DFT results

formula	space group	system	lab value	method	remark	calculated band gap [eV]
Be4WO7	F-43m	-	-	r2SCAN	-	3.0
ordered In0.5Ga1.5O3	R3	start: r²SCAN	In0.5Ga1.5O3 (alloy, monoclinic beta-Ga2O3 type (dominant), C2/m): band gap 4.55 eV (film)	GW (G₀W₀@r2SCAN)	-	4.4
Tl4HfTiO6	Amm2	-	-	HSE06	-	2.3
PbSb3OSe3SF	C2/m	-	-	HSE06+D3	-	1.4
Mn3NbO8	Immm	-	-	HSE06	-	1.2
ScTiO3	Cc	-	-	HSE06	-	2.2
Hg2TiO4	Fddd	-	-	r2SCAN+U	-	2.5
BaY2S4	Pnma	-	-	r2SCAN	-	2.2
BeAlAsPo	R3m	-	-	HSE06	-	1.9
Be2PdS3	P42/mmc	-	-	HSE06	-	2.5
NaCa2BiTi4O12	Pm	-	-	r2SCANh	-	3.8
OsPtP4	P21/c	-	-	HSE06	-	0.0
ordered GeSe0.75S0.25	R3m	-	GeSe0.75S0.25 (alloy, Pnma): band gap 1.27 eV (nanostructure, diffuse reflectance)	HSE06	-	0.6
BaInP2N5	P212121	-	-	HSE06	-	3.8
B2CN2	Pmn21	-	-	HSE06	-	5.1
AsSe	I4/mmm	-	AsSe (amorphous): optical gap 1.55 eV (298 K, photon energy where absorption coefficient is about 8 cm-1, optical transmission)	rev-vdW-DF2	-	0.0
Ca2InGa2Si3O12F	P21/m	-	-	HSE06	-	5.6
Pb2Bi2SnTe2Se2S2	R-3m	-	-	HSE06+D3	-	0.3
CoRhIrS4	Imma	-	-	HSE06	-	1.1
Si5O9(C2O4)	C2	-	-	HSE06	-	5.8
LaGd4Y3O8Te2F4	P4mm	-	-	HSE06	-	2.0
ScMoReC3	P63mc	-	-	r2SCAN	-	0.0
wurtzite AlAs	P63mc	-	AlAs (zincblende, F-43m): band gap 2.23 eV (0 K)	HSE06	-	2.4
Se5S	P2/c	-	-	r2SCAN+rVV10	-	1.0
C6H8BN3	Cc	-	-	HSE06	-	3.0
Zr5Al3N	P63/mcm	-	-	r2SCAN	-	0.0
α-BeSO4	-	-	-	DD-r2SCANH	-	12.1
Ra3Ac(BO3)3	R-3	-	-	HSE06	-	5.4
AsTeSe2	P1	-	-	HSE06	-	0.8
NiIr7Si8	Pm	-	-	r2SCAN	-	0.0
Tb6IrSe5	C2/m	-	-	r2SCAN	4f levels left out	0.0
ScWC2	R-3m	-	-	r2SCAN	-	0.0